| Formula | Symmetry | Case | Method | Remark | Result | lab value |
|---|---|---|---|---|---|---|
| LuF$_{3}$(10$\bar{1}$0) surface | P$\bar{3}$m1, trigonal | 10.1 Å thick film | HSE06@PBE | - | ionization potential 11.08 eV | - |
| IrCo$_{6}$(10$\bar{1}$1) surface | R$\bar{3}$, rhombohedral | 8.3 Å thick film | DFT-PBEsol | - | DOS near E$_{F}$ (about ±0.2 eV) 1.344 states/eV per atom; spin polarisation of the electronic states near the Fermi level -43.54 %; largest local spin magnetic moment μ$_{spin}$ 1.951 Bohr magnetons | - |
| Si4GeC3 | P3m1 | - | DFT-PBE | - | volume per atom 13.4 Å3/atom | - |
| BaSrZr$_{2}$O$_{6}$ | Imm2, orthorhombic | - | DFT-PBEsol | doubtful | reciprocal of the direction-averaged inverse hole effective mass 2.434 mₑ | - |
| AlAs | - | (110) slab, around 10 angstroms thick, outermost arsenic swapped out for antimony | HSE06+D3(BJ) | - | computed bandgap 0.89 eV | - |
| Ge$_{2}$Sb$_{2}$Te$_{5}$(010) surface | Cm, monoclinic | 9.0 Å thick film | DFT-PBEsol | doubtful | vacuum work function 4.63 eV | Ge2Sb2Te5 (metastable rock salt, Fm-3m): work function 5.1 eV (film, (111) face, laser photoemission) |
| TaSiC$_{2}$ | P3m1, trigonal | - | DFT-PBEsol | - | DOS near E$_{F}$ (about ±0.4 eV) 0.287 states/eV per atom | - |
| PdNiSi$_{2}$(010) surface | P2$_{1}$/m, monoclinic | 5.1 Å thick film | DFT-PBEsol | - | computed bandgap 0.00 eV | - |
| InP | - | (110) film, about 8 Å thick, with As for the outermost P | HSE06@PBE | - | ionization potential 5.31 eV | - |
| MgSn$_{5}$O$_{6}$ | Cm, monoclinic | - | r²SCAN+rVV10 | doubtful: it includes the strain energy of another functional's geometry | E$_{f}$ -1.59 eV/atom | - |
| Ga$_{2}$AlAs$_{3}$ | P3m1, trigonal | neutral Al antisite on the Ga site ($\mathrm{Al_{Ga}}$) (site 2 of 4), 36-atom cell, μ$_{i}$ = μ$_{i}$(pure element) | DFT-PBEsol | doubtful: it includes the strain energy of another functional's geometry | defect formation energy -0.25 eV | - |
| Hf$_{2}$Zr$_{3}$TiC$_{2}$N$_{4}$ | Amm2, orthorhombic | - | PET-OMat-S (machine-learned potential) | - | volume per atom 11.9 Å3/atom | - |
| Ag6InSn | P4/mmm | neutral Sn vacancy, 32-atom cell, from the pure elements | DFT-PBEsol | - | defect formation energy 0.93 eV | - |
| AlB$_{5}$N$_{6}$ | Cm, monoclinic | - | HSE06@PBE | - | computed direct band gap 4.296 eV | - |
| Sn$_{3}$Se$_{2}$S$_{4}$ | P$\bar{1}$, triclinic | - | PBE+D3(BJ) | - | reciprocal of the direction-averaged inverse hole effective mass 0.664 mₑ | - |
| B2 CoAl | - | neutral interstitial O ($\mathrm{O_{i}}$), 32-site supercell | DFT-PBE | - | DOS near E$_{F}$ (about ±0.4 eV) 0.465 states/eV per atom; M$_{tot}$ per cell 0.003 Bohr magnetons; largest local spin magnetic moment μ$_{spin}$ 0.001 Bohr magnetons | - |
| Ru$_{2}$Ni$_{2}$Cu(001) surface | C2/m, monoclinic | 10.8 Å thick film | DFT-PBEsol | - | DOS near E$_{F}$ (about ±0.2 eV) 1.488 states/eV per atom | - |
| Hf$_{3}$TiSe$_{8}$ | C2/m, monoclinic | 2D sheet, 1-layer-thick film | PBE+D3(BJ) | doubtful: the gap is so narrow that the bands may be crossed or inverted | computed direct band gap 0.095 eV | - |
| InGa2Te3 | - | sheet | DFT-r2SCAN | - | electron affinity (EA) 3.74 eV | - |
| SnPbSi$_{2}$Ge$_{4}$ | I$\bar{4}$, tetragonal | - | PET-OMAD-S (machine-learned potential) | - | volume per atom 25.1 Å3/atom | - |
| In$_{4}$AsP$_{3}$ | P$\bar{4}$3m, cubic | - | DFT-PBE | doubtful | Poisson's ratio (Voigt–Reuss–Hill average) 0.278; polycrystalline transverse sound velocity 2.485 km/s; Debye temperature (elastic) 274.1 K | - |
| Zr4CAs4 | I4/mmm | (100) surface, 9.3 Å film | DFT-PBEsol | - | computed bandgap 0.30 eV | - |
| MoWSe$_{4}$ | C2/m, monoclinic | - | r²SCAN+SOC | doubtful: it includes the strain energy of another functional's geometry | E$_{f}$ -0.65 eV/atom | - |
| SrCa3O4 | R-3m | - | rigid-ion Morse (force field) | without LO-TO splitting | maximum zone-center phonon frequency (no LO-TO splitting) 570 1/cm | - |
| Hf$_{5}$ZrN$_{6}$ | P2/m, monoclinic | neutral interstitial O ($\mathrm{O_{i}}$), 24-atom cell, μ$_{i}$ = μ$_{i}$(pure element) | vdW-DF2 | doubtful: it includes the strain energy of another functional's geometry | defect formation energy 0.91 eV | - |
| SrAu$_{2}$O$_{4}$ | I4$_{1}$/a, tetragonal | - | HSE06@PBE | - | computed widest gap in the density of states around E$_{F}$ 3.222 eV; computed energy gap between occupied and unoccupied states 3.222 eV | - |
| Ge$_{5}$SiN$_{8}$ | Pm, monoclinic | neutral missing N atom ($\mathrm{v_{N}}$) (site 6 of 8), 28-atom cell, μ$_{i}$ = μ$_{i}$(pure element) | MACE-MPA-0 (machine-learned potential) | - | defect formation energy 1.92 eV | - |
| scheelite ZrGeO$_{4}$(001) surface | - | 5.3 Å thick film | WC | doubtful: it includes the strain energy of another functional's geometry | surface energy γ 1.19 J/m2 | - |
| MoO$_{2}$(001) surface | Fd$\bar{3}$m, cubic | 8.1 Å thick film | DFT-r2SCAN | - | ionization potential 4.40 eV | - |
| WMoSe$_{3}$Te | Pmc2$_{1}$, orthorhombic | - | PET-MAD-S 1.6+D3(BJ) (machine-learned potential) | - | Hill shear modulus 32.38 GPa; VRH Young's modulus 78.13 GPa | - |
| ZrTe2 | P-3m1 | sheet, 3 layers | PBE+D3(BJ) | - | vacuum work function 4.90 eV | - |
| WMoTe4 | Cm | - | rev-vdW-DF2 | doubtful: it includes the strain energy of another functional's geometry | E$_{f}$ -0.05 eV/atom | - |